Q: What does HISS give for trigonal Ta2MgBa3O9 (P-3m1) (pressurized to 6 GPa)?
A: The calculated band gap is 5.78 eV.

Task: estimate the PET-OMat-S (machine-learned potential) result for tetragonal Au3Pd4Ta (I4/mmm).
Answer: B0 159 GPa

Q: What does DFT-r2SCAN give for rhombohedral InCd2SbO6 (R3)?
A: The electron effective mass m* is 0.19 m₀.

Task: estimate the MS-PBEl result for rhombohedral ordered GaP0.2As0.8 (R-3m) (lattice fixed to that of In5PAs4).
Answer: near-Fermi-level density of states (DOS, window half-width ≈ 0.2 eV) 0.514 states/eV per atom

Q: What does GFN1-xTB (tight binding) give for PbTi3O7 (P21/m) (-1% uniaxial strain along [100])?
A: The mean atomic volume is 10.6 Å3/atom.

Task: estimate the BEEF-vdW result for orthorhombic In3BP3As (Amm2).
Answer: enthalpy of formation 0.08 eV/atom

Task: estimate the DFT-PBEsol result for orthorhombic Zn3NiGd2 (Pmm2) (-0.75% strain applied along the [010] axis).
Answer: largest Ni–ligand distance in the first coordination shell 2.492 Å and average transverse strain 0.332 %

Task: estimate the PET-OMat-S (machine-learned potential) result for tetragonal Al8Ga4PtCoLa2 (I4/mmm).
Answer: lowest optical phonon frequency at Γ (imaginary shown as negative) 41.41 cm-1

Q: What does DFT-PBEsol give for tetragonal Co8Hf (I4/mmm) (alternating spin-up and spin-down (001) planes)?
A: The magnetization M is 0.00 μ_B/atom.

Q: What does DFT-PBEsol give for tetragonal Sn2Hg3Se5 (I4/mmm) (lattice fixed to that of Pb3Sn2Se5)?
A: The near-Fermi-level density of states (DOS, window half-width ≈ 0.2 eV) is 0.313 states/eV per atom.

Task: estimate the DFT-r2SCAN result for AlB2-type CrB2 ((0001)-plane biaxial strain: +3%, cell clamped out of plane).
Answer: near-Fermi-level density of states (DOS, window half-width ≈ 0.2 eV) 0.332 states/eV per atom, mean Fermi speed 4.122 10⁵ m/s, spin polarisation near the Fermi level 46.05 % and largest local spin magnetic moment μ_spin 2.299 μ_B
Measurements on unstrained CrB2 (hexagonal C32 (AlB2-type), P6/mmm) find an ordered moment of 0.5 μB (single crystal, for Cr, neutron scattering).

Task: estimate the DFT-r2SCAN result for rhombohedral ZrPbAl2O6 (R3).
Answer: theoretical density 6.908 g cm⁻³, mean nearest-neighbour (NN) spacing 1.975 Å, lattice constant a 5.270 Å, cell length c 13.44 Å and average Al-site bond length (6 nearest neighbors) 1.944 Å

Q: What does revTPSS give for tetragonal NbTiSi2As2 (P4mm)?
A: The near-Fermi-level density of states (DOS, window half-width ≈ 0.2 eV) is 0.310 states/eV per atom.

Q: What does DFT-r2SCAN give for pyrite-type SiN2 (+1.2% strain applied along the [001] axis) (remark: doubtful)?
A: The harmonic mean of the directional hole effective masses is 0.703 m₀.

Q: What does DFT-r2SCAN give for hexagonal In2Pt3 (P63/mmc) (+5.4% shear deformation between [0001] and [11-20])?
A: The mean nearest-neighbour (NN) spacing is 2.721 Å, the minimum first-shell distance around Pt is 2.685 Å and the largest Pt–ligand distance in the first coordination shell is 3.053 Å.

Task: estimate the DFT-r2SCAN result for hexagonal AgHF2 (P63/mmc) (+0.8% (0001) biaxial strain).
Answer: electron effective mass m* 0.57 m₀